Calculated properties

We ran HSE06 on C16H30NiO6 [P-1] and found that its calculated least direct gap is 4.06 eV.
When RbGaI₂ [R3̄m, rhombohedral] is calculated with HSE06, the calculated least direct gap is 3.56 eV, the calculated band gap with spin-orbit coupling is 3.34 eV and the calculated least direct gap with spin-orbit coupling is 3.44 eV.
When LiRhZrO4 [Imma] is calculated with HSE06, the calculated least direct gap is 3.03 eV and the calculated band gap with spin-orbit coupling is 3.04 eV.
When Cs₃LaNb₂O₈ [P3̄m1, trigonal] is calculated with r2SCAN, the calculated least direct gap is 4.99 eV.
In the lab, Bi5O7I (orthorhombic, Ibca) shows a band gap of 2.59 eV (powder, UV-Vis diffuse reflectance). We ran HSE06 on beta-Bi₅O₇I and found that its calculated least direct gap is 3.82 eV, its calculated band gap with spin-orbit coupling is 3.19 eV and its calculated least direct gap with spin-orbit coupling is 3.25 eV.
We ran HSE06 on Cs3GaP2 [P21/c] and found that its calculated least direct gap is 1.82 eV and its calculated band gap with spin-orbit coupling is 1.80 eV.
When FePt₃O₈ [P6₃mc, hexagonal] is calculated with HSE06, the calculated least direct gap is 0.31 eV.
We ran HSE06 on Y₂RhSbO₇ [Imma, orthorhombic] and found that its calculated least direct gap is 3.25 eV, its calculated band gap with spin-orbit coupling is 2.75 eV and its calculated least direct gap with spin-orbit coupling is 3.24 eV.